First-principles data

BiAlCo2Ta2 (I-42d) by PBEsol → volume 16.8 Å³ per atom
C5H8N4O4 (Cc), at 4 GPa by rVV10 → volume 8.0 Å³ per atom; vs measured: C5H8N4O4 (Cc) at ambient pressure: volume = 9.37 Å³/atom (100 K, diffraction)
Zr4AgC2Bi (P-6m2) by PBEsol → volume 17.5 Å³ per atom
Cu7Ni5 (Cmmm) by SevenNet-l3i5 (machine-learned potential) → volume 11.2 Å³ per atom
Al10Cu2MoW3 (P4/mmm) by r²SCAN → volume 14.5 Å³ per atom
MgPbSSe (R3m), at 4 GPa by PBEsol → volume 21.6 Å³ per atom
V2Cr2Al5 (Immm), -1% biaxial strain in the (001) plane by PET-OMat-S (machine-learned potential) → volume 13.9 Å³ per atom
TiCoCuIr (F-43m) by PET-OMat-S (machine-learned potential) → volume 13.3 Å³ per atom
Al4Au3IrTa4 (Amm2), at 10 GPa by r²SCAN → volume 15.5 Å³ per atom
ZnAlMn2 (P4/mmm) by AM05 → volume 12.7 Å³ per atom
BaSrCa4P2Bi2 (P4mm), ordered P4mm structure with 100% unlike-atom pairs by HSE06 → volume 37.1 Å³ per atom
In4NP2As (Pm), (100)-plane biaxial strain: -3% by PBEsol → volume 22.2 Å³ per atom